Computed values

C10H2CuF12O4 [P-1], pressure: 3 GPa
functional: r2SCAN+D3(BJ)
lattice constant a: 4.702 Å
lattice constant c: 11.03 Å
density: 2.765 g/cm³
mean distance to the nearest neighbour: 1.297 Å
shortest distance from C to its first shell of neighbours: 1.072 Å
longest distance from C to its first shell of neighbours: 1.531 Å
experiment: C10H2CuF12O4 (P-1): a = 5.428, b = 5.849 Å (100 K, crystal structure analysis, on the paper's own axes)

RbMgAs [P4/nmm]
functional: DFT-PBEsol
hole mass (harmonic mean over directions): 0.591 m_e
shear modulus (Hill average): 17.48 GPa
Young's modulus (Hill average): 42.74 GPa
elastic constant C11: 64.91 GPa
elastic constant C12: 8.47 GPa

AuTlI4 [C2/m], pressure: 1 GPa
functional: HSEsol
theoretical band gap: 0.8 eV

RuCo4Ga3 [P4/mmm]
functional: DFT-PBEsol
density: 9.814 g/cm³
mean distance to the nearest neighbour: 2.474 Å
lattice constant a: 2.689 Å
lattice constant c: 12.77 Å
mean distance from the Ru site to its 8 nearest neighbours: 2.530 Å

C5H5NO3 [Pnma]
functional: r2SCAN+D3(BJ)
theoretical smallest direct gap: 4.194 eV

MnReB8 [P2/m]
functional: DFT-PBEsol
volume: 8 Å³/atom

MgRhCuZn [Pmmm]
functional: SevenNet-l3i5 (machine-learned potential)
shear modulus (Hill average): 40.06 GPa
Young's modulus (Hill average): 108.1 GPa
Poisson's ratio (Hill average): 0.349
longitudinal speed of sound in a polycrystal: 4.825 km/s
transverse speed of sound in a polycrystal: 2.326 km/s
elastic Debye temperature: 320.3 K

Ga3AlAsSb3 [R3m]
functional: DFT-PBEsol
energy of formation: -0.1 eV/atom